DFT results

Q: What does PET-OMat-S (machine-learned potential) give for Ga2Mn2Sn (P-3m1, trigonal)?
A: The c44 is 33.45 GPa, the VRH Poisson's ratio is 0.293, the longitudinal sound speed in the polycrystalline material is 4.436 km s⁻¹, the transverse elastic wave velocity in the polycrystal is 2.401 km s⁻¹ and the elastic-constant Debye temperature TD is 310.4 K.

Q: What does PBEsol give for Co5Ni (Pm, monoclinic) (remark: doubtful: it relaxed to a cell whose proportions differ from the given one's by over 8%)?
A: The power reflection coefficient at 589 nm is 72.31 %, the index of refraction n for 589 nm light is 3.183, the absorption index k at 589 nm is 5.337, the index of refraction n for 193 nm light is 1.558 and the absorption index k at 193 nm is 2.183.

Task: estimate the PET-OMat-S (machine-learned potential) result for AlMn2Mo (P4/mmm, tetragonal).
Answer: Voigt–Reuss–Hill shear modulus 95.22 GPa, Hill-averaged Young's modulus 247.2 GPa, c11 333.0 GPa, c12 118.7 GPa, c13 146.7 GPa and c33 346.5 GPa

Q: What does HSE06 give for the (010) surface of CuAlSSe (Cc) (15.3 Å film)?
A: The nearest-neighbor distance averaged over all atoms is 2.286 angstrom, the vertical distance between the film's topmost and bottommost nuclei is 14.22 angstrom and the shortest interatomic distance d_min is 2.145 angstrom.

Task: estimate the BEEF-vdW result for the (010) surface of AuAgSn2 (P21/m) (6.5 Å film) (remark: doubtful: it includes the strain energy of another functional's geometry).
Answer: surface energy per unit area 0.50 J/m²

Task: estimate the r²SCAN result for a substitutional bromine dopant (Br_{Ge}) in diamond-cubic Ge (Fd-3m, cubic) (1 of 54 replaced).
Answer: calculated energy of the lowest unoccupied state relative to the highest occupied state 0.000 eV

Task: estimate the rVV10 result for the (010) surface of CrZrTaC3 (Imm2) (8.9 Å film).
Answer: DOS near EF (about ±0.2 eV) 0.522 states/eV per atom, spin polarization near EF 48.40 % and highest spin magnetic moment among all atomic sites 2.159 μ_B

Task: estimate the r2SCAN0 result for lead substituting for zinc (Pb_{Zn}) (6-fold site) in Mo3O8Zn2 (P63mc, hexagonal) (1 of 4 replaced) (remark: doubtful: this method may have relaxed the cell to another structure than the given one).
Answer: calculated largest energy gap near the Fermi level 2.607 eV and calculated energy of the lowest unoccupied state relative to the highest occupied state 2.607 eV
As measured, undoped Mo3O8Zn2 (polar hexagonal A2Mo3O8 (kamiokite type), P63mc) has a band gap of 1.75 eV (single crystal, optical transmittance).